Calculated properties

Calculations on Si5Ge3Sn2 [R3m] (+2.4% uniaxial strain along [0001]) with DFT (r2SCAN) yield an atomic volume of 24 Å³/atom.
Calculations on CsLaMoO5 [P4/nmm] (at 3 GPa) with vdW-DF-C09 yield an atomic volume of 17 Å³/atom.
With DFT-PBE, we obtain for Zr<sub>2</sub>CN [C2/m] an atomic volume of 13 Å³/atom.
With DFT-PBE, we obtain for BaNi<sub>2</sub>As<sub>2</sub> [C2/m] (-1% biaxial strain in the (001) plane) an atomic volume of 20 Å³/atom.
Calculations on ZnNi<sub>2</sub>O<sub>4</sub> [Fd-3m] (+1.2% biaxial strain in the (111) plane) with DFT-PBE yield an atomic volume of 10 Å³/atom.
Calculations on CdZn<sub>3</sub>S<sub>2</sub>Te<sub>2</sub> [Cmm2] (+0.5% uniaxial strain along [001]) with DFT (r2SCAN) yield an atomic volume of 25 Å³/atom.
With DFT (r2SCAN), we obtain for zinc-blende aluminum phosphide [F-43m] an atomic volume of 21 Å³/atom.
Calculations on γ-tellurium dioxide [P2<sub>1</sub>2<sub>1</sub>2<sub>1</sub>] (+2.4% uniaxial strain along [100]) with DFT-PBE yield an atomic volume of 17 Å³/atom. In the lab, unstrained TeO2 (P212121) shows a volume of 15.23 Å³/atom (diffraction).
Calculations on Co<sub>2</sub>PtNiGe<sub>8</sub> [C2/m] with PET-OMat-S (machine-learned potential) yield an atomic volume of 16 Å³/atom.
With PET-OMat-S (machine-learned potential), we obtain for rhombohedral barium titanate [R3m] (+1% uniaxial strain along [0001]) an atomic volume of 14 Å³/atom. When unstrained BaTiO3 (R3m) is measured, the volume is 12.83 Å³/atom (diffraction).
With DFT-PBE, we obtain for ZrSi<sub>3</sub>O<sub>8</sub> [Fmm2] an atomic volume of 21 Å³/atom.
Calculations on lithium scandate [P4<sub>1</sub>2<sub>1</sub>2] with DFT-PBEsol yield an atomic volume of 13 Å³/atom.
Calculations on wurtzite cadmium telluride [P6<sub>3</sub>mc] with MS2 yield an atomic volume of 34 Å³/atom. When CdTe (F-43m) is measured, the volume is 34.01 Å³/atom (diffraction).
With PET-OMAD-S (machine-learned potential), we obtain for elpasolite cesium silver indium chloride (+3% biaxial strain in the (001) plane) an atomic volume of 29 Å³/atom. Measurements on unstrained Cs2AgInCl6 (Fm-3m) find a volume of 28.68 Å³/atom (213 K, diffraction).
Calculations on orthorhombic germanium monosulfide [Pnma] with rev-vdW-DF2 yield an atomic volume of 21 Å³/atom. Experiment gives it a volume of 20.48 Å³/atom (diffraction).
Calculations on ordered HgS<sub>0.5</sub>Te<sub>0.5</sub> [P-4m2] (-0.5% biaxial strain in the (001) plane) with DFT (r2SCAN) yield an atomic volume of 30 Å³/atom.
With DFT (r2SCAN), we obtain for W<sub>4</sub>Mo<sub>3</sub>N<sub>7</sub> [P-6m2] (P-6m2 order with 7% unlike pairs) an atomic volume of 10 Å³/atom.
With DFT-PBEsol, we obtain for HfNi2Si2 [I4/mmm] (+2% biaxial strain in the (100) plane) an atomic volume of 13 Å³/atom.
Calculations on rhombohedral nickel subsulfide with DFT (LDA) yield an atomic volume of 12 Å³/atom. When it is measured, the volume is 13.50 Å³/atom (diffraction).
Calculations on Zr2Nb3N5 [R-3m] (at 4.5 GPa) with DFT (r2SCAN) yield an atomic volume of 11 Å³/atom.
Calculations on YGa2AlN4 [Pm] (-0.8% biaxial strain in the (001) plane) with PET-OMat-S (machine-learned potential) yield an atomic volume of 13 Å³/atom.
Calculations on TaNbO<sub>5</sub> [P2<sub>1</sub>/m] with vdW-DF-cx yield an atomic volume of 14 Å³/atom.
With DFT-PBE, we obtain for ordered Sn<sub>0.25</sub>Si<sub>0.25</sub>Ge<sub>0.5</sub> [Pm] (Pm order with 56% unlike pairs) an atomic volume of 26 Å³/atom.
With PET-OMAD-S+D3(BJ) (machine-learned potential), we obtain for Cd3ZnTe2Se2 [Amm2] (-3.6% uniaxial strain along [001]) an atomic volume of 28 Å³/atom.
Calculations on MoCu<sub>5</sub> [R-3c] with DFT-PBE yield an atomic volume of 13 Å³/atom.
With DFT-PBEsol, we obtain for Ta<sub>4</sub>MoC<sub>5</sub> [R-3m] an atomic volume of 11 Å³/atom.
Calculations on Cu2PbPAs [P4mm] with PET-OMat-S (machine-learned potential) yield an atomic volume of 21 Å³/atom.
With optB86b-vdW, we obtain for AlGaN2 [P3m1] (-0.5% uniaxial strain along [1-100]) an atomic volume of 11 Å³/atom.
Calculations on ordered NiGe<sub>0.25</sub>Si<sub>0.75</sub> [Pm] (+1.2% biaxial strain in the (010) plane) with SevenNet-l3i5 (machine-learned potential) yield an atomic volume of 13 Å³/atom.
Calculations on Pt<sub>3</sub>Ag [Cmmm] (-1% uniaxial strain along [001]) with DFT-PBEsol yield an atomic volume of 15 Å³/atom. When unstrained Pt3Ag (Pm-3m) is measured, the volume is 14.83 Å³/atom (diffraction).
With DFT-PBE, we obtain for TiTa [Cmmm] an atomic volume of 18 Å³/atom.
With PET-OMat-S (machine-learned potential), we obtain for PdCoB<sub>2</sub> [P2<sub>1</sub>/m] an atomic volume of 9 Å³/atom.